Calculations on GaAlO2 (R-3m) (+2.4% uniaxial strain along [1-100]) with r2SCAN yield an average volume per atom of 10.5 A^3/atom.

Calculations on VCo₃Al₂ intermetallic (P4/mmm, no. 123) ([001] axis strained by +2.4%, remaining dimensions unchanged) with PBEsol yield a net spin moment of 0.36 Bohr magnetons per atom.

Calculations on MgCu2GeTe2Se2 (Fmm2) with N12 yield an energy of mixing ΔE_mix (reference states: MgCu₂GeSe₄ and MgCu₂GeTe₄, both in space group I4̄2m) of 17.71 meV atom⁻¹.

With PBE0, we obtain for strontium silver sulfide (SrAg₂S₂) (I4/mmm, no. 139) a computed band-gap energy of 2.21 eV.

Calculations on rubidium gold iodide (Rb₂AuI) (Fm3̄m, no. 225) with r2SCAN yield a computed direct band gap of 3.264 eV.

Calculations on quartz (silicon dioxide) (P3₂21, no. 154) with GAM yield an average volume per atom of 13.0 A^3/atom. Experiment gives it a volume of 12.56 Å³/atom (diffraction).

With optB88-vdW, we obtain for ordered TaSi₀.₅Ge₁.₅ (P3m1, no. 156) a formation energy per atom of 0.71 eV/atom.

With r2SCAN, we obtain for Ga₂O₃ (gallia) (R3̄, no. 148) a density ρ of 6.117 g/cm3, a mean nearest-neighbour distance of 1.918 Å, a unit-cell parameter a of 5.038 Å, a c of 13.89 Å and a mean Ga-site bond distance (CN = 6) of 2.012 Å. In the lab, Ga2O3 (alpha, R-3c) shows a density of 6.44 g/cm³.

With PET-OMat-S (machine-learned potential), we obtain for Cu2GaAsSe4 (I-42m) a formation energy per atom of -0.23 eV/atom.

Calculations on niobium silicide (Nb₂Si) (I4/mcm, no. 140) with r2SCAN yield a density of states within about 0.2 eV of the Fermi energy of 0.643 states/eV per atom.

With SevenNet-l3i5 (machine-learned potential), we obtain for sodium lead cadmium chloride (Na₂PbCdCl₆) (R3, no. 146) (ε_[11̄00] = +1%, uniaxial) an average volume per atom of 27.9 A^3/atom.

With r2SCAN, we obtain for Ta₃Nb₂Zn intermetallic (P4/mmm, no. 123) a resistivity ρ at 300 K of 27.6 μΩ cm.

With HSE06, we obtain for Y2NiAg (Amm2) (+4.5% shear strain between [001] and [100]) a density of states within about 0.2 eV of the Fermi energy of 0.526 states/eV per atom, an average v_F of 4.836 10⁵ m/s, a strain energy of 3.754 meV atom⁻¹ and a shear stress σ_s of 1.152 GPa.

With r2SCAN, we obtain for Mg₃Te₂S (Cc, no. 9) (under 1.5 GPa) a unit-cell parameter a of 7.495 Å, a cell parameter along the b axis of 13.02 Å, a c of 7.459 Å, a density ρ of 3.480 g/cm3, a mean nearest-neighbour distance of 2.551 Å and a min. Te–1NN distance of 2.749 Å.

With HISS, we obtain for ordered Y₃MgAl₀.₅In₁.₅ (I4mm, no. 107) an average volume per atom of 26.1 A^3/atom.

With N12, we obtain for ordered Ga₀.₅Al₀.₅P (R3m, no. 160) ((0001) biaxial strain, ε_∥ = +1.5%, ε_⊥ = 0) (remark: without LO-TO splitting) a highest phonon wavenumber at q = 0 (without LO–TO splitting) of 436 cm^-1.

With SevenNet-l3i5 (machine-learned potential), we obtain for YZrLi₂ intermetallic (Fm3̄m, no. 225) a formation energy per atom of 0.32 eV/atom.

Calculations on tungsten telluride (W₃Te₄) (P6₃/m, no. 176) with PET-OMat-S (machine-learned potential) yield a lowest q = 0 optical phonon frequency ν_opt (minus sign if imaginary) of 49.63 cm^-1.

Calculations on CSi₃ (P6̄m2, no. 187) (biaxially strained by +1.5% in the (0001) plane) with r2SCAN yield a lattice strain perpendicular to the (0001) planes of -0.438 %.

Calculations on Rh2PdSi2 (P4/mbm) with SevenNet-0 (machine-learned potential) yield an average volume per atom of 13.8 A^3/atom.

Calculations on rocksalt zirconium mononitride (Fm3̄m, no. 225) (biaxially strained by +3% in the (111) plane) with TM yield a computed band-gap energy of 0.00 eV. In the lab, unstrained ZrN (Fm-3m) shows a band gap of 0 eV (a metal, no gap).

With MACE-MPA-0 (machine-learned potential), we obtain for Sc₃TiCu₄ intermetallic (P4/mmm, no. 123) a lowest q = 0 optical phonon frequency ν_opt (minus sign if imaginary) of 70.06 cm^-1.

With PBEsol, we obtain for ordered Ga₀.₂₅Sc₀.₂₅In₀.₅N (Cm, no. 8) ((100) biaxial strain, ε_∥ = +2%, ε_⊥ = 0) a computed direct band gap of 1.196 eV.

Calculations on ScIn2AlN4 (R-3m) with OFR2 yield a computed band-gap energy of 1.84 eV.

With HSE06, we obtain for wurtzite magnesium selenide (P6₃mc, no. 186) ([11̄00] axis strained by +2.25%, remaining dimensions unchanged) a computed direct band gap of 3.491 eV, a strain energy of 3.155 meV atom⁻¹ and an axial stress under uniaxial loading (tensile positive) of 1.641 GPa. Measurements on unstrained MgSe (zincblende, F-43m) find a band gap of 4.0 eV.

Calculations on PtPbS₃Se (C2/m, no. 12) with PET-OMAD-S (machine-learned potential) yield a Voigt–Reuss–Hill shear modulus of 18.70 GPa, a polycrystalline Young's modulus (Hill) of 47.17 GPa, a polycrystalline Poisson's ratio ν (Hill average) of 0.262, a polycrystalline longitudinal elastic wave velocity v_l of 2.943 km s⁻¹, a polycrystalline transverse sound velocity of 1.673 km s⁻¹ and a θ_D from elastic constants of 192.2 K.

Calculations on Li2AgPSe4 (I-42m) with r2SCAN yield a density ρ of 4.185 g/cm3, a mean nearest-neighbour distance of 2.354 Å, a unit-cell parameter a of 5.893 Å, a c of 10.71 Å and an average distance between each Se atom and its closest neighbour of 2.221 Å.

Calculations on scandium aluminum arsenide (ScAl₄As₅) (I4̄, no. 82) with AM05 yield a formation energy per atom of -0.45 eV/atom.

With AM05, we obtain for thallium lead chloride (Tl₂PbCl₄) (C2/m, no. 12) a computed band-gap energy of 2.86 eV.

With PET-OMat-S (machine-learned potential), we obtain for Sc2RuAg2 (I4/mmm) (remark: without LO-TO splitting) a highest phonon wavenumber at q = 0 (without LO–TO splitting) of 294 cm^-1.

With HSE06, we obtain for HfTeF₂ (R3m, no. 160) a computed direct band gap of 2.284 eV.

With r2SCAN, we obtain for Pb₂Sb₂O₇ (Naples yellow) (C2/m, no. 12) (remark: doubtful) a m_h* (harmonic average over directions) of 1.988 m_0.